Computed values

formula  space group  experimental value  theory  result
MnAl (manganese aluminum)  Pm-3m, no. 221  -  LDA  calculated band gap 0.0 eV
SnNi3  I4/mmm, no. 139  SnNi3 (Fm-3m): volume = 13.37 Å³/atom (diffraction)  r²SCAN  volume 13 Å³/atom